- Hf3S4Se2, sheet: r²SCAN ionisation energy 6.25 eV
- MoTiN in I-4m2, no. 119: MACE-MPA-0 (machine-learned potential) stiffness matrix element C44 86.82 GPa, Hill-averaged Poisson ratio 0.319, speed of sound (longitudinal, polycrystalline) 6.585 km/s, v_t (polycrystal) 3.394 km/s, Debye temperature from elastic constants 491.4 K
- VNbTa₂O₁₀ in Pm, no. 6: GGA-PBEsol average volume per atom 13.4 Å^3/atom
- ordered W₀.₅Mo₁.₅N in Imm2, no. 44: RPBE (remark: doubtful: it includes the strain energy of another functional's geometry) ΔH_f -0.21 eV/atom
- In₆P₃As₂Sb in P1, no. 1: GGA-PBEsol unit-cell edge length a 4.280 Å, unit cell dimension b 7.421 Å, lattice constant c 11.32 Å
- L12 MnPt3 in Pm-3m, (111) surface, 6.8 Å film: MACE-MPA-0 (machine-learned potential) surface energy per unit area 1.64 J/m2
- wurtzite aluminium antimonide: GGA-PBEsol ΔH_f -0.11 eV/atom; vs lab value: AlSb (zincblende, F-43m): formation enthalpy -50.2 kJ/mol (300 K)
- Hf₂ScC₃ in P-3m1, no. 164, (10-10) slab, d_slab = 5.7 Å: GGA-PBEsol surface energy per unit area 3.94 J/m2
- Ga₂AsI in Cm, no. 8: DFT-LDA calculated band gap 0.00 eV
- GeSnO4 in Cmmm, (010) surface, 10.0 Å film: GGA-PBEsol calculated band gap 0.79 eV
- Mo (molybdenum), (111) slab, d_slab = 8.1 Å: GGA-PBEsol work function φ 4.11 eV; vs lab value: work function 4.3 eV (single crystal, (111) face, thermionic emission)
- AgAu₄, slab cut parallel to the (001) plane, parent-cubic {110} orientation, thickness of about 7 Å, with replacement of the outermost gold by platinum: GGA-PBE work function φ 5.21 eV
- LaNbO₄ (lanthanum orthoniobate) in I4₁/a, no. 88, (001) slab, d_slab = 11.5 Å: PBE0@PBE calculated band gap 6.67 eV; vs lab value: LaNbO4 (C2/c): optical gap 4.35 eV (from a fit that allows for excitons, at an unstated temperature, by diffuse reflectance, on a powder)
- Ta5NbN6 in P-62m, C substituting for N (next to 1 Nb and 4 Ta), 5.56% C: r²SCAN unit-cell edge length a 5.216 Å, lattice constant c 5.824 Å, ⟨d⟩ from the doped site to its 5 NNs 2.138 Å, relative change in mean atomic volume 0.291 %
- ordered Ta₀.₅Nb₀.₅Co₂ in F-43m, no. 216, neutral Ta-on-Co antisite defect, 24-atom host supercell: GGA-PBEsol average outward displacement of the defect's nearest neighbors 0.039 Å, largest atomic shift in the host crystal 0.112 Å
- GaAlY₂O₆ in R3, no. 146: GGA-PBEsol calculated band gap 5.01 eV
- WMoS2Se2 in P-6m2, Nb substituting for W, 1 in 4: PBE+D3(BJ) unit-cell edge length a 3.231 Å, lattice constant c 12.35 Å, ⟨d⟩ from the doped site to its 6 NNs 2.554 Å, relative change in mean atomic volume 0.573 %
- CsNiCl₃ (caesium nickel chloride) in P6₃/mmc, no. 194, neutral vacancy on the Cl sublattice, 30-atom supercell, referenced to the pure elements: PET-OMat-S (machine-learned potential) energy of formation 1.98 eV
- MnZnTe2 in Pnnm, (001) surface, 6.3 Å film: DFT-LDA net magnetic moment μ 0.80 μB/atom
- ordered Ta₀.₅Nb₀.₅C in P-6m2, no. 187: PET-MAD-S 1.6 (machine-learned potential) ΔH_f -0.33 eV/atom
- PdNaKH₄ in I-4m2, no. 119: r²SCAN average volume per atom 15.8 Å^3/atom
- AlB2-type zirconium boride in P6/mmm, no. 191, (11-20) slab, d_slab = 7.9 Å: r²SCAN surface energy per unit area 3.53 J/m2
- Sc₂GeSiO₇ in Cm, no. 8: SevenNet-0+D3(BJ) (machine-learned potential) G_H 56.34 GPa, modulus of elasticity (Hill average) 149.1 GPa, largest normal-mode wavenumber at the simulation cell's Brillouin-zone center 1055 cm⁻¹, Hill-averaged Poisson ratio 0.323, speed of sound (longitudinal, polycrystalline) 7.553 km/s, v_t (polycrystal) 3.864 km/s
- Pb5S4Te in C2/m, (010) surface, 6.5 Å film: PET-OMat-S (machine-learned potential) surface energy per unit area 0.47 J/m2